Computed values

ilmenite CdSnO3 by rev-vdW-DF2 → theoretical density 7.02 g/cm³, energy relative to competing phases 0 meV/atom; vs experiment: CdSnO3 (perovskite type, Pnma): density = 7.615 g/cm³ (X-ray cell volume)
KLaNb2O7 (Amm2), (001) surface by r2SCAN+rVV10 (remark: may be polar) → E_surf 1.04 J/m2
B2 ScIr (Pm-3m), (111) surface by r2SCAN → E_surf 2.32 J/m2
orthorhombic LaInO3 by r2SCAN → r2SCAN-BTE phonon thermal conductivity at 300 K, maximised over all directions 3.93 W/m·K
tetragonal NaMgAl3(1 1 2) (I-4m2, No. 119) by r2SCAN → workfunction 3.35 eV
hawleyite (CdS) by r2SCAN (remark: without LO-TO splitting) → highest Γ-point phonon frequency 228 1/cm; vs experiment: CdS (F-43m): highest zone-centre phonon = 246 cm⁻¹ (film, 4.1 nm, 100 K, in situ resonant Raman)
tetragonal As2OS2(0 0 1) (P4/nmm, No. 129) by r2SCAN+rVV10 (remark: perhaps lowered by a distortion) → E_surf 0.26 J/m2
cubic La2Rh6B(2 1 1) (Fm-3m, No. 225) by r2SCAN → E_surf 1.71 J/m2
hexagonal Th2PtAs2 (P63/mmc, No. 194) by rev-vdW-DF2 → theoretical density 11.40 g/cm³, energy relative to competing phases 21 meV/atom, electronic density of states at the Fermi level N(EF) 0.15 per eV per atom
orthorhombic ScTe5 (Cmcm, No. 63) by HSE06 → calculated electronic band gap 0.00 eV
GdScO3 (Pnma) by Boltzmann equation in the hybrid HSE06 (remark: without scattering by spins) → lattice thermal conductivity anisotropy ratio κ_max/κ_min at 300 K (BTE, HSE06) 1.16, phonon thermal conductivity κph in the direction where it is lowest, from the Boltzmann equation with HSE06 at 300 K 3.60 W/m·K, orientation-averaged phonon thermal conductivity at 300 K calculated with the HSE06 hybrid functional 3.84 W/m·K; vs experiment: thermal conductivity = 3.5 W/(m K) (350 K, 3-omega)
orthorhombic Ca3PtZn2(0 0 1) (Pnma, No. 62) by r2SCAN → E_surf 0.66 J/m2